First-principles data

| formula | symmetry | system | theory | remark | result | experiment |
|---|---|---|---|---|---|---|
| AgMgBeAlSe4 | I-4 | - | r2SCAN+rVV10 | - | bulk modulus 64 GPa | - |
| Ra3(AsO4)2 | R-3m | - | r2SCAN, of the electrons alone, at long wavelengths | - | linear birefringence 0.008; refractive index (RI) 1.811 | - |
| RbBiO3 | Fd-3m | - | HSE06 | - | calculated direct gap Eg^dir 0.84 eV | - |
| HfRu3Al2 | P-3m1 | - | r2SCAN | - | volume 14.5 A^3/atom | - |
| TiNbN2 | P4/mmm | (110) slab | r2SCAN | - | surface formation energy 1.31 J/m² | - |
| SrTaF7 | P21/m | - | DD-RSH-CAM with spin-orbit coupling | - | calculated DD-RSH-CAM direct–fundamental gap difference Eg,dir − Eg 0.07 eV | - |
| rutile manganese dioxide | - | - | HSE06 | - | calculated bandgap energy 2.19 eV | band gap = 0.26 eV (β) |
| TlYSe2 | P63/mmc | (0001) slab | r2SCAN+rVV10 | - | IE (semilocal DFT) 3.85 eV; CBM depth below vacuum (semi-local functional) 2.46 eV | - |
| Zr2Nb3AlGeSi2 | Pnma | (101) slab | r2SCAN | on (101), C next to Nb and Zr, H to Al and Nb | final-state energy for CH4 dissociation onto adjacent sites (r2SCAN) -0.90 eV | - |
| La3Ni2B2N3 | I4/mmm | - | r2SCAN+rVV10 | - | calculated density 7.11 g/cm³; decomposition energy ΔEd (compound minus competing phases) 7 meV per atom; cohesive energy 6.12 eV/atom; DOS at the Fermi level 0.35 per eV per atom | density = 6.942 g/cm³ (tetragonal, calculated from X-ray cell) |
| Cs3Gd2I9 | P63/mmc | - | HSE06 | - | calculated bandgap energy 3.41 eV | - |
| froodite (PdBi2) | - | - | r2SCAN | - | volume 25.7 A^3/atom | volume = 24.95 Å³/atom (diffraction) |
| ThWCoSi2 | Cccm | - | r2SCAN | - | shear modulus of elasticity 74 GPa; E-modulus 191 GPa | - |
| SrGeN2 | P21/c | - | HSE06 | - | calculated bandgap energy 3.94 eV | - |
| Zr2Ta2C3 | C2/m | - | r2SCAN | - | net magnetic moment μ 0.00 Bohr magnetons per atom | - |
| MgGa3Te4 | P-3m1 | - | r2SCAN | - | calculated density 5.12 g/cm³; decomposition energy ΔEd (compound minus competing phases) 54 meV per atom; cohesive energy 2.96 eV/atom | - |
| Li2MgAl2S5 | P21 | - | HSE06 | - | calculated bandgap energy 4.99 eV | - |
| ordered InTe0.5Se0.5 | P-6m2 | (11-24) slab | r2SCAN+rVV10 | - | surface formation energy 0.60 J/m² | - |
| SrAgGa6 | P4/mmm | - | r2SCAN | - | shear modulus of elasticity 24 GPa; E-modulus 64 GPa | - |
| Y10Pt5Bi | P4/nbm | - | r2SCAN | - | calculated bandgap energy 0.00 eV | - |
| K8Sr8BiV7O32 | P1 | - | HSE06 | - | calculated bandgap energy 3.69 eV | - |
| Pt17Ge9 | Amm2 | - | r2SCAN | - | net magnetic moment μ 0.00 Bohr magnetons per atom | - |
| Ca3In2O6 | C2/m | - | a learned potential, on a structure that the potential relaxed and DFT didn't | - | mean atomic volume of the structure optimised with a machine-learned potential and not with DFT 13.63 A^3/atom; E_f (MLIP energy and geometry, not DFT-relaxed) -2.581 eV/atom; MLIP energy above competing phases (MLIP-relaxed structure, no DFT relaxation) 107 meV per atom | - |
| MnTa(PO4)3 | R-3 | - | r2SCAN+U | - | shear modulus of elasticity 53 GPa; E-modulus 124 GPa | - |